First-principles data

## layered LiCoO2 (R-3m)
r2SCAN+U results
scattering efficiency of the strongest Raman line above 50 cm⁻¹: 381.0 10⁻⁹ per cm and steradian
scattering efficiency of all the Raman lines above 50 cm⁻¹, longitudinal ones aside: 690.1 10⁻⁹ per cm and steradian
share of the strongest Raman line in the spectrum's area: 55 %
highest vibration at Γ, without the longitudinal shift: 616 cm⁻¹
measured: highest zone-centre phonon 595 cm⁻¹ (rhombohedral layered, Raman spectroscopy)

## ZrSiO4 (I41/amd)
r²SCAN results
scattering efficiency of the strongest Raman line above 50 cm⁻¹: 101.3 10⁻⁹ per cm and steradian
scattering efficiency of all the Raman lines above 50 cm⁻¹, longitudinal ones aside: 309.2 10⁻⁹ per cm and steradian
share of the strongest Raman line in the spectrum's area: 33 %
highest vibration at Γ, without the longitudinal shift: 1011 cm⁻¹
measured: highest zone-centre phonon 1008 cm⁻¹ (zircon, tetragonal, Raman spectroscopy)

## Ba-Mg-Bi compound BaMg2Bi2 (P-3m1)
r2SCAN+rVV10 results
scattering efficiency of the strongest Raman line above 50 cm⁻¹: 2204.3 10⁻⁹ per cm and steradian
scattering efficiency of all the Raman lines above 50 cm⁻¹, longitudinal ones aside: 4758.3 10⁻⁹ per cm and steradian
share of the strongest Raman line in the spectrum's area: 46 %
highest vibration at Γ, without the longitudinal shift: 233 cm⁻¹

## GaSiO3 (P-31m)
r²SCAN results
scattering efficiency of the strongest Raman line above 50 cm⁻¹: 38.3 10⁻⁹ per cm and steradian
scattering efficiency of all the Raman lines above 50 cm⁻¹, longitudinal ones aside: 145.7 10⁻⁹ per cm and steradian
share of the strongest Raman line in the spectrum's area: 26 %
highest vibration at Γ, without the longitudinal shift: 828 cm⁻¹

## CaZr5O11 (Cmcm)
r²SCAN results
scattering efficiency of the strongest Raman line above 50 cm⁻¹: 88.2 10⁻⁹ per cm and steradian
scattering efficiency of all the Raman lines above 50 cm⁻¹, longitudinal ones aside: 825.1 10⁻⁹ per cm and steradian
share of the strongest Raman line in the spectrum's area: 11 %
highest vibration at Γ, without the longitudinal shift: 837 cm⁻¹